matlockite-type PbFI | PBEsol | volume 26.1 Å^3/atom; vs experimental value: volume 26.33 Å³/atom (293 K, diffraction)
B2 TiRu, uniaxial ε_[001] = +3%, ε⊥ = 0 | SevenNet-l3i5 (machine-learned potential) | lowest zone-center optical phonon frequency (negative if imaginary) 122.4 1/cm
HfTi₄N₅ in R3̄m, -1.5% uniaxial strain parallel to [112̄0] | PBE | unit-cell edge length a 3.052 Å | cell length c 37.40 Å | volumetric mass density 7.333 g/cm^3 | average nearest-neighbor distance 2.137 Å | min. N–1NN distance 2.123 Å | longest N bond length in the first coordination shell 2.223 Å
Sc2GaN3 in P-3m1 | PBEsol | formation energy per atom -1.44 eV atom⁻¹